With PW91, we obtain for ZnTlGe (space group P6_3mc, hexagonal) a calculated band gap of 0.00 eV.

With DFT-HSE06, we obtain for PbZnSe2 (space group P3m1, trigonal) a calculated band gap of 1.13 eV.

Calculations on ScGaN2 (space group P3m1) with DFT-HSE06 yield a calculated band gap of 3.48 eV.

With DFT-r2SCAN, we obtain for FeGa2Te4 (space group P-42m) (+3% biaxial strain in the (001) plane) (remark: not the ground state) a calculated band gap of 0.00 eV.

When Cs2PtCl6 (Fm-3m) is measured, the optical gap is 2.16 eV (powder). With HSE06@PBE, we obtain for vacancy-ordered double perovskite Cs2PtCl6 a calculated band gap of 3.38 eV.

With DFT-HSE06, we obtain for a sheet of ScGe2SbS5 (+1.5% biaxial strain in its plane) a calculated band gap of 1.18 eV.

Calculations on TiGe (space group P4/nmm) with DFT-r2SCAN yield a calculated band gap of 0.00 eV.

With DFT-PBEsol, we obtain for MoCu (space group R-3m) (on the lattice of NbCu) a calculated band gap of 0.00 eV.

Calculations on RuVCN (space group P6_3mc, hexagonal) with revTPSS yield a calculated band gap of 0.00 eV.

With DFT-PBE, we obtain for SrVAs2 (space group I4/mmm) a calculated band gap of 0.00 eV.

With DFT-PBE, we obtain for Co2AgCu2 (space group R-3m, rhombohedral) (biaxial ε_∥ = +2.4%, (0001) plane) a calculated band gap of 0.00 eV.

In experiments on unstrained AlP (zincblende, F-43m), the band gap is 2.41 eV (298 K, indirect). Calculations on 2H-AlP (applied [11-20]–[0001] shear of +1.12%) with DFT-HSE06 yield a calculated band gap of 2.74 eV.

Calculations on InAl2N2As (space group P3m1, trigonal) with PW91 yield a calculated band gap of 0.00 eV.

With DFT (LDA), we obtain for ordered GaTe0.25Se0.75 (space group P-3m1, trigonal) (P-3m1 site ordering, fraction of unlike pairs = 17%) a calculated band gap of 0.42 eV.

Calculations on a 2D slab of SnBiSbTe4 (biaxial strain ε_∥ = +3%) with DFT (LDA) yield a calculated band gap of 0.43 eV.

Calculations on Zn2SSe (space group P3m1) (+2% biaxial strain in the (0001) plane) with HSE06@PBE yield a calculated band gap of 2.53 eV.